First-principles data

- B$_2$Rb$_2$Se$_7$ in P$\bar{1}$, Al at the B position, 1 out of 8: DFT-HSE06 theoretical largest E$_g$ near the Fermi energy 2.818 eV, theoretical HOMO-LUMO gap 2.818 eV
- IrSeSn in P2$_1$/c: DFT-HSE06 theoretical largest E$_g$ near the Fermi energy 0.917 eV, theoretical HOMO-LUMO gap 0.917 eV
- LiLa2MoO6 in P21/c: DFT-r2SCAN theoretical largest E$_g$ near the Fermi energy 2.253 eV, theoretical HOMO-LUMO gap 0.277 eV
- B$_4$Mg in Pnma, Y at the Mg position, 1 out of 8: DFT-HSE06 theoretical largest E$_g$ near the Fermi energy 0.223 eV, theoretical HOMO-LUMO gap 0.000 eV
- AsCrTe in P2$_1$3: DD-r2SCANH theoretical largest E$_g$ near the Fermi energy 0.939 eV, theoretical HOMO-LUMO gap 0.939 eV, highest spin moment of any atom 3.253 μ_B
- AuO$_2$Sr in C2/m, neutral vacant O site (5-fold site), simulation box of 24 atoms: DFT (LDA) theoretical largest E$_g$ near the Fermi energy 1.324 eV, theoretical HOMO-LUMO gap 1.324 eV
- Ag$_2$Cr$_3$S$_8$Ta in P2/m, neutral vacant S site (next to 2 Ag and 3 Cr), simulation box of 28 atoms: HISS (remark: not the ground state) theoretical largest E$_g$ near the Fermi energy 1.142 eV, theoretical HOMO-LUMO gap 1.142 eV, total spin magnetic moment of the cell 18 μ_B, highest spin moment of any atom 3.064 μ_B
- BrF$_2$Rb in R$\bar{3}$m: DFT-HSE06 theoretical largest E$_g$ near the Fermi energy 4.625 eV, theoretical HOMO-LUMO gap 4.625 eV
- α-PbO2-type F$_2$Mn, Al at the Mn position, 1 out of 8: DFT-HSE06 (remark: doubtful: the moment doesn't fit the electron count, so bands are partly filled on this k-mesh) theoretical largest E$_g$ near the Fermi energy 4.273 eV, theoretical HOMO-LUMO gap 0.000 eV, total spin magnetic moment of the cell 5.25 μ_B, highest spin moment of any atom 4.682 μ_B [experiment: undoped F2Mn (rutile, P42/mnm): band gap = 9.0 eV]
- Ag$_3$FrRb$_2$Sb$_2$ in R$\bar{3}$m, neutral Rb on the Ag site, simulation box of 32 atoms: CAM-B3LYP (remark: doubtful: the cell, or its vacuum, may be too small for this result) theoretical largest E$_g$ near the Fermi energy 3.136 eV, theoretical HOMO-LUMO gap 3.136 eV
- K3CrO8 in I-42m, Ba substituting for K (12-fold site), 1 in 6: LDA+U theoretical largest E$_g$ near the Fermi energy 1.341 eV, theoretical HOMO-LUMO gap 0.000 eV
- Gd$_2$O$_4$Sr in Fd$\bar{3}$m, Pb at the Sr position, 1 out of 4: DFT-HSE06 theoretical largest E$_g$ near the Fermi energy 4.026 eV, theoretical HOMO-LUMO gap 4.026 eV, total spin magnetic moment of the cell 56 μ_B, highest spin moment of any atom 6.841 μ_B
- CdS in R3m, Bi substituting for S (site 3 of 3), 1 in 12: DFT-HSE06 theoretical largest E$_g$ near the Fermi energy 0.244 eV, theoretical HOMO-LUMO gap 0.000 eV, highest spin moment of any atom 0.342 μ_B [experiment: undoped CdS (phase not stated): band gap = 2.4 eV (bulk macrocrystals)]
- Cs3Li3As2 in R-3m: DFT-HSE06 theoretical largest E$_g$ near the Fermi energy 1.806 eV, theoretical HOMO-LUMO gap 1.806 eV
- N$_7$Sc$_4$Y$_3$ in Imm2, C at the N position (site 3 of 7), 1 out of 14: DFT-HSE06 theoretical largest E$_g$ near the Fermi energy 0.513 eV, theoretical HOMO-LUMO gap 0.000 eV
- Cu$_3$NbSeTe$_3$ in R3m, Bi at the Se position, 1 out of 4: r2SCAN+rVV10 theoretical largest E$_g$ near the Fermi energy 0.940 eV, theoretical HOMO-LUMO gap 0.000 eV
- Mg$_2$OS in Pmmn, Po at the S position, 1 out of 8: DD-RSH-CAM theoretical largest E$_g$ near the Fermi energy 4.510 eV, theoretical HOMO-LUMO gap 4.510 eV
- Li$_3$O$_4$Ta in P2/c, neutral vacant Li site (site 1 of 6), simulation box of 48 atoms: DD-RSH-CAM (remark: doubtful) theoretical largest E$_g$ near the Fermi energy 4.066 eV [experiment: undoped Li3O4Ta (alloy, Fm-3m): band gap = 4.65 eV]
- BaCF in C2/m: DFT-PBEsol theoretical largest E$_g$ near the Fermi energy 3.279 eV, theoretical HOMO-LUMO gap 3.279 eV
- Cu2HgSiSe4 in Pmn21, Tl substituting for Hg, 1 in 4: DFT-HSE06 theoretical largest E$_g$ near the Fermi energy 0.677 eV, theoretical HOMO-LUMO gap 0.000 eV
- CdMgO$_6$Sn$_4$ in Cm, neutral vacant O site (next to 1 Cd, 1 Mg and 2 Sn), simulation box of 36 atoms: HSE06+D3(BJ) theoretical largest E$_g$ near the Fermi energy 1.647 eV, theoretical HOMO-LUMO gap 1.647 eV
- AlIn$_3$N$_4$ in Pc, O at the N position (site 4 of 4), 1 out of 16: DFT-HSE06 theoretical largest E$_g$ near the Fermi energy 1.303 eV, theoretical HOMO-LUMO gap 0.000 eV
- O$_7$Sn$_2$Sr$_3$ in Cmcm, Si at the Sn position, with 25% silicon: rSCAN theoretical largest E$_g$ near the Fermi energy 3.098 eV, theoretical HOMO-LUMO gap 3.098 eV
- AlNaP$_2$S$_6$ in Fdd2: r2SCAN+D4 theoretical largest E$_g$ near the Fermi energy 3.085 eV, theoretical HOMO-LUMO gap 3.085 eV
- Se$_3$Y$_2$ in C2/m, neutral vacant Se site (site 2 of 2), simulation box of 30 atoms: WC (remark: doubtful: the moment doesn't fit the electron count, so bands are partly filled on this k-mesh) theoretical largest E$_g$ near the Fermi energy 0.980 eV, theoretical HOMO-LUMO gap 0.000 eV
- Al$_5$As$_4$Sb in Imm2, neutral Li in an interstitial position, simulation box of 30 atoms: DFT-HSE06 theoretical largest E$_g$ near the Fermi energy 1.362 eV, theoretical HOMO-LUMO gap 0.000 eV
- Cd$_2$MgO$_4$Zn in P1: DFT-HSE06 theoretical largest E$_g$ near the Fermi energy 1.892 eV, theoretical HOMO-LUMO gap 1.892 eV
- O$_3$SnSr in Imma, Sc at the Sn position, 1 out of 6: DFT-HSE06 theoretical largest E$_g$ near the Fermi energy 4.201 eV, theoretical HOMO-LUMO gap 0.000 eV [experiment: undoped O3SnSr (Pnma): band gap = 4.16 eV]
- GeO$_8$Sn$_6$ in P6$_3$mc, neutral Ge self-interstitial, simulation box of 30 atoms: r2SCANh theoretical largest E$_g$ near the Fermi energy 1.542 eV
- BrCl$_2$Rb in R$\bar{3}$m, I at the Br position, 1 out of 12: SCAN+rVV10 theoretical largest E$_g$ near the Fermi energy 2.457 eV, theoretical HOMO-LUMO gap 2.457 eV
- Cd$_5$Se$_3$Te$_2$ in I$\bar{4}$m2, neutral vacant Se site (site 2 of 2), simulation box of 30 atoms: SCAN0 theoretical largest E$_g$ near the Fermi energy 2.457 eV, theoretical HOMO-LUMO gap 2.457 eV [experiment: CdSe0.6Te0.4 (hexagonal, P63mc): band gap = 1.55 eV (film, optical absorption)]
- Cs$_2$I$_4$Mg in I4/mmm: DFT-r2SCAN theoretical largest E$_g$ near the Fermi energy 3.231 eV, theoretical HOMO-LUMO gap 3.231 eV